Q: What does DFT (PBEsol) give for ZrVB2 (space group P4/mmm) (on the lattice of ZrVC2)?
A: The D(E) averaged from about 0.2 eV below to about 0.2 eV above E_F is 0.338 states/eV per atom, the average electron speed at the Fermi level is 6.666 10⁵ m/s, the isotropically averaged Drude plasma energy is 6.237 eV, the basal-plane Drude plasma energy ħω_p is 6.134 eV, the c-axis unscreened plasma energy is 6.439 eV and the ρ_0λ averaged over transport directions is 8.869 10⁻¹⁶ Ω m².

Task: estimate the r2SCAN meta-GGA result for MoWGe2Si2 (space group P4mm, No. 99).
Answer: bulk elastic modulus 203 GPa

As measured, Ti (P63/mmc) at ambient pressure has a volume of 17.64 Å³/atom (diffraction).
Q: What does DFT-LDA give for hcp titanium (at 15 GPa)?
A: The volume is 14.7 Å3/atom.

When unstrained NbC (Fm-3m) is measured, the resistivity is 35 μΩ cm (298 K) and the resistivity is 19 μΩ cm. When unstrained NbC (rock salt, Fm-3m) is measured, the electron–phonon coupling constant is 0.6 (powder, by McMillan's formula, specific heat and Tc with McMillan formula).
Task: estimate the DFT (PBEsol) result for rock-salt niobium carbide (space group Fm-3m, No. 225) (-0.8% biaxial strain in the (001) plane).
Answer: phonon-limited basal-plane resistivity at 300 K 16.09 μΩ-cm, phonon-induced electrical resistivity in the c direction at 300 K 18.46 μΩ-cm, λ_ep 0.777 and electronic MFP λ_e (T = 300 K) 4.344 nm

Task: estimate the PET-OMAD-S (machine-learned potential) result for Ga2La (space group P6/mmm, No. 191).
Answer: shear modulus (VRH average) 39.58 GPa, E_Hill 99.10 GPa, C11 139.1 GPa, C12 44.86 GPa, C13 45.30 GPa and C33 75.71 GPa

Q: What does DFT (PBEsol) give for B2AsSb (space group P-4m2, No. 115)?
A: The calculated direct band gap is 0.826 eV.

Task: estimate the SevenNet-0 (machine-learned potential) result for Hf2Pd (space group I4/mmm) (-0.5% biaxial strain in the (001) plane) (remark: without LO-TO splitting).
Answer: maximum zone-center phonon frequency (no LO-TO splitting) 153 1/cm

Experiment gives Hf (P63/mmc) a = 3.195 Å and a density of 13.36 g/cm³ (298 K, theoretical (fully dense)).
Q: What does DFT (PBEsol) give for hcp hafnium?
A: The a-axis length is 3.160 Å, the cell parameter along the c axis is 5.001 Å, the density ρ is 13.71 g/cm³, the average nearest-neighbor distance is 3.095 Å, the smallest first-neighbour distance of hafnium is 3.095 Å and the d_max from Hf to its first coordination shell is 3.160 Å.

Task: estimate the DFT (PBEsol) result for L12 Pt3Sc.
Answer: C44 134.3 GPa, ν_H 0.294, longitudinal acoustic velocity (polycrystalline average) 4.695 km s⁻¹, polycrystalline transverse sound velocity 2.537 km s⁻¹ and θ_D from elastic constants 338.6 K

Q: What does MS2 give for Al2Sr (space group Fd-3m, No. 227) (on the lattice of LaAl2)?
A: The calculated band gap E_g is 0.00 eV.

When Cu2O (Pn-3m) at ambient pressure is measured, the volume is 12.97 Å³/atom (diffraction).
Q: What does SevenNet-l3i5 (machine-learned potential) give for cuprite cuprous oxide (at 16 GPa)?
A: The volume is 11.4 Å3/atom.

In experiments on KF (Fm-3m), the volume is 19.11 Å³/atom (diffraction).
Task: estimate the DFT (PBEsol) result for KF (space group Fm-3m).
Answer: volume 18.7 Å3/atom

When unstrained SnNi2Hf (Fm-3m) is measured, the Debye temperature is 280 K (calorimetric, low-temperature specific heat).
Q: What does DFT (PBEsol) give for SnNi2Hf (space group Fm-3m, No. 225) (on the lattice of TiNi2Sn)?
A: The C44 is 112.0 GPa, the maximum spin magnetic moment on a single atom is 0.000 μ_B, the ν_H is 0.363, the longitudinal acoustic velocity (polycrystalline average) is 5.193 km s⁻¹, the polycrystalline transverse sound velocity is 2.408 km s⁻¹ and the θ_D from elastic constants is 336.9 K.

Q: What does DFT (PBEsol) give for Al2InN3 (space group P3m1, No. 156) (-1.5% biaxial strain in the (0001) plane)?
A: The shear modulus (VRH average) is 85.34 GPa, the E_Hill is 222.6 GPa, the C11 is 329.8 GPa, the C12 is 125.7 GPa and the C13 is 97.27 GPa.

Q: What does MS2 give for AlIn2P3 (space group I-4m2, No. 119)?
A: The calculated direct band gap is 1.798 eV.

Q: What does DFT (PBE) give for delafossite copper indium oxide (at 1.5 GPa)?
A: The calculated direct band gap is 0.633 eV.

Task: estimate the DFT-LDA result for AlBP2 (space group P-4m2, No. 115).
Answer: volume 15.4 Å3/atom

Experiment gives AlAs (F-43m) a bulk modulus of 74 GPa (X-ray diffraction in a diamond anvil cell).
Task: estimate the DFT (PBEsol) result for zinc-blende AlAs (space group F-43m).
Answer: bulk elastic modulus 72 GPa

Q: What does DFT (PBEsol) give for delafossite silver gallium oxide (space group R-3m, No. 166)?
A: The shear modulus (VRH average) is 49.22 GPa, the E_Hill is 133.6 GPa, the C11 is 244.3 GPa, the C12 is 89.94 GPa and the C13 is 84.01 GPa.

As measured, SnNi2Ti (Fm-3m) at ambient pressure has a volume of 14.11 Å³/atom (diffraction).
Q: What does DFT (PBEsol) give for L21 SnNi2Ti (at 8 GPa)?
A: The volume is 13.2 Å3/atom.

In experiments on ZnS (P63mc), the volume is 19.81 Å³/atom (diffraction).
Q: What does DFT (PBEsol) give for hexagonal zinc sulfide?
A: The volume is 19.2 Å3/atom.

Task: estimate the r2SCAN meta-GGA result for CuNa2KO2 (space group I4mm, No. 107) (at 12 GPa).
Answer: calculated direct band gap 2.703 eV

Measurements on unstrained ZnO (wurtzite, P63mc) find a hole mass of 0.59 m_e.
Q: What does r2SCAN meta-GGA give for zinc oxide (ZnO) (+2% biaxial strain in the (0001) plane)?
A: The m_h* (harmonic average over directions) is 0.545 m_e, the strain energy E_s is 6.506 meV/atom and the mean in-plane stress σ_∥ (positive = tensile) is 4.169 GPa.

Q: What does HSE06@PBE give for ZnCd2Te3 (space group I-4m2, No. 119)?
A: The calculated direct band gap is 1.610 eV.

As measured, unstrained InNaSe2 (R-3m) has a volume of 23.79 Å³/atom (diffraction).
Task: estimate the PET-MAD-S 1.6+D3(BJ) (machine-learned potential) result for InNaSe2 (space group R-3m, No. 166) (+3.6% biaxial strain in the (0001) plane).
Answer: volume 24.5 Å3/atom

As measured, unstrained KI (Fm-3m) has a band gap of 6.3 eV.
Q: What does GW (G0W0 from PBE) give for rock-salt potassium iodide (on the lattice of RbI)?
A: The calculated direct band gap is 5.847 eV.

In the lab, ScS (Fm-3m) shows a volume of 17.23 Å³/atom (diffraction).
Q: What does r2SCAN meta-GGA give for rock-salt ScS (space group Fm-3m)?
A: The volume is 17.7 Å3/atom.

Task: estimate the DFT (PBEsol) result for cesium auride (CsAu) (space group Pm-3m, No. 221) (-1.2% biaxial strain in the (110) plane).
Answer: m_h* (harmonic average over directions) 0.129 m_e, shear modulus (VRH average) 8.52 GPa, E_Hill 21.82 GPa, strain energy E_s 1.204 meV/atom and mean in-plane stress σ_∥ (positive = tensile) -0.442 GPa

Task: estimate the r2SCAN meta-GGA result for HgMgS2 (space group P-4m2, No. 115) (remark: doubtful: it includes the strain energy of another functional's geometry).
Answer: formation energy from the elements -0.92 eV/atom

Task: estimate the DFT (PBEsol) result for beta′-ZnCu.
Answer: D(E) averaged from about 0.2 eV below to about 0.2 eV above E_F 0.245 states/eV per atom, average electron speed at the Fermi level 13.48 10⁵ m/s, isotropically averaged Drude plasma energy 9.743 eV and ρ_0λ averaged over transport directions 7.021 10⁻¹⁶ Ω m²

As measured, unstrained Al (Fm-3m) has a plasma energy of 12.5 eV (298 K, intraband Drude strength, optical), a plasma energy of 12.3 eV (Drude fit to optical data), a plasma energy of 15.1 eV (Drude plasma energy) and a product of resistivity and mean free path of 7.6 10⁻¹⁶ Ω m² (single crystal, by Fuchs' model, residual resistivity against thickness).
Task: estimate the r2SCAN meta-GGA result for aluminum (Al) (+1.6% biaxial strain in the (111) plane, other dimensions held).
Answer: D(E) averaged from about 0.2 eV below to about 0.2 eV above E_F 0.365 states/eV per atom, average electron speed at the Fermi level 15.28 10⁵ m/s, isotropically averaged Drude plasma energy 12.38 eV, basal-plane Drude plasma energy ħω_p 12.43 eV, c-axis unscreened plasma energy 12.29 eV and ρ_0λ averaged over transport directions 5.294 10⁻¹⁶ Ω m²

Task: estimate the SCC-DFTB (tight binding) result for hexagonal diamond Si (space group P63/mmc) (+1.5% uniaxial strain along [11-20]).
Answer: strain energy E_s 2.265 meV/atom and σ (uniaxial, tension positive) 2.368 GPa